First-principles data

Q: What does DFT-PBEsol give for antiperovskite AlLa3C (+3% (001) biaxial strain)?
A: The density of states within about 0.2 eV of the Fermi level is 0.784 states/eV per atom.

Task: estimate the DFT-PBE result for trigonal CrTiTaC (P-3m1, No. 164).
Answer: density of states within about 0.2 eV of the Fermi level 0.934 states/eV per atom

Q: What does DFT-PBEsol give for monoclinic Ti4CN3 (C2/m, No. 12)?
A: The density of states within about 0.2 eV of the Fermi level is 0.359 states/eV per atom.

Q: What does DFT-PBE give for monoclinic ZrHfCo4Si4 (C2/m, No. 12) (-0.8% (001) biaxial strain)?
A: The density of states within about 0.2 eV of the Fermi level is 0.554 states/eV per atom, the energy relative to the unstrained cell is 1.949 meV/atom and the mean in-plane stress, positive in tension is -2.905 GPa.

Task: estimate the TPSS result for cubic VMnSr2O6 (Fm-3m, No. 225) (remark: doubtful).
Answer: density of states within about 0.2 eV of the Fermi level 0.189 states/eV per atom, spin polarisation near the Fermi level -90.90 % and largest spin moment on one atom 2.255 μB

Task: estimate the DFT-PBEsol result for orthorhombic Mg2CuAuSi2 (F222, No. 22) (lattice parameters set to AuCuZn2Si2 values).
Answer: density of states within about 0.2 eV of the Fermi level 0.367 states/eV per atom

Q: What does DFT-PBEsol give for tetragonal Sn2KPCl6 (P4/mmm, No. 123)?
A: The density of states within about 0.2 eV of the Fermi level is 1.368 states/eV per atom.

Q: What does DFT-PBEsol give for orthorhombic NiIrW2 (Pmm2, No. 25) (lattice parameters set to W2IrPt values)?
A: The density of states within about 0.2 eV of the Fermi level is 0.752 states/eV per atom and the mean Fermi velocity is 3.856 10⁵ m/s.

Q: What does DFT-PBE give for Ba2NbSnO6 (P4/mmm) (-1.5% biaxial strain in the (001) plane)?
A: The density of states within about 0.2 eV of the Fermi level is 0.298 states/eV per atom.

Q: What does DFT-PBEsol give for orthorhombic Pd3PbS4 (Pmmm, No. 47) (lattice parameters set to PbPt3S4 values)?
A: The density of states within about 0.2 eV of the Fermi level is 0.459 states/eV per atom.

Q: What does optB88-vdW give for cubic ordered Sn0.375Si0.125Ge0.5 (P-43m, No. 215) (+1.2% (001) biaxial strain)?
A: The density of states within about 0.2 eV of the Fermi level is 0.020 states/eV per atom.

Task: estimate the WC result for B2 W0.5Mo0.5 (Pm-3m, No. 221).
Answer: density of states within about 0.2 eV of the Fermi level 0.533 states/eV per atom

Q: What does GFN1-xTB (tight binding) give for trigonal Ge3C (P3m1, No. 156) (-2.4% axial strain in the [11-20] direction)?
A: The density of states within about 0.2 eV of the Fermi level is 0.110 states/eV per atom, the energy relative to the unstrained cell is 2.926 meV/atom and the uniaxial stress, positive in tension is -1.633 GPa.

Task: estimate the DFT-PBEsol result for orthorhombic ordered WGe0.5Si1.5 (Amm2, No. 38) (biaxially strained by -2.25% in the (001) plane, cell otherwise fixed) (remark: doubtful).
Answer: density of states within about 0.2 eV of the Fermi level 0.118 states/eV per atom

Q: What does DFT (LDA) give for monoclinic SnZrAs2I2 (P2/m, No. 10)?
A: The density of states within about 0.2 eV of the Fermi level is 0.592 states/eV per atom.

Task: estimate the revPBE result for a 2D form of WVS2Se2.
Answer: density of states within about 0.2 eV of the Fermi level 0.576 states/eV per atom

Task: estimate the DFT-PBE result for hexagonal HfTiSi (P63/mmc, No. 194) (+1.2% (0001) biaxial strain) (remark: doubtful).
Answer: density of states within about 0.2 eV of the Fermi level 0.365 states/eV per atom

Task: estimate the vdW-DF-C09 result for trigonal ordered NbS0.5Se1.5 (P3m1, No. 156).
Answer: density of states within about 0.2 eV of the Fermi level 0.886 states/eV per atom

Task: estimate the PW91 result for RuSi2 (Fm-3m) (on the lattice of NiSi2).
Answer: density of states within about 0.2 eV of the Fermi level 0.621 states/eV per atom and mean Fermi velocity 6.281 10⁵ m/s

Task: estimate the DFT-PBEsol result for trigonal MoCrC (P3m1, No. 156) (lattice parameters set to HfMoC values).
Answer: density of states within about 0.2 eV of the Fermi level 0.948 states/eV per atom, mean Fermi velocity 2.466 10⁵ m/s, spin polarisation near the Fermi level 55.11 % and largest spin moment on one atom 1.426 μB

Task: estimate the DFT-PBE result for delta′-NbN (P63/mmc, No. 194) (at 5 GPa).
Answer: density of states within about 0.2 eV of the Fermi level 0.201 states/eV per atom, mean Fermi velocity 4.604 10⁵ m/s, Drude plasma energy (mean over directions) 3.364 eV, Drude plasma energy (in the basal plane) 3.135 eV, Drude plasma energy (along c) 3.781 eV and resistivity times mean free path, ρλ (mean over directions) 21.50 10⁻¹⁶ Ω m²
As measured, NbN (Fm-3m) has a plasma energy of 7.17 eV (film, 295 K, Drude-Lorentz fit to published optical spectra) and a plasma energy of 9.15 eV (film, Drude-Lorentz fit to a published dielectric function).

Task: estimate the DFT (r2SCAN) result for tetragonal TaSc (P4/mmm, No. 123).
Answer: density of states within about 0.2 eV of the Fermi level 1.001 states/eV per atom and mean Fermi velocity 3.671 10⁵ m/s

Q: What does DFT (LDA) give for orthorhombic NiPtFe2 (Pmmm, No. 47) (lattice parameters set to Fe2PtPd values)?
A: The density of states within about 0.2 eV of the Fermi level is 0.729 states/eV per atom, the mean Fermi velocity is 3.617 10⁵ m/s, the spin polarisation near the Fermi level is -43.92 % and the largest spin moment on one atom is 2.655 μB.

Q: What does DFT-PBE give for tetragonal MgGaCH (P4/mmm, No. 123) (lattice parameters set to MgAlCH values)?
A: The density of states within about 0.2 eV of the Fermi level is 0.117 states/eV per atom.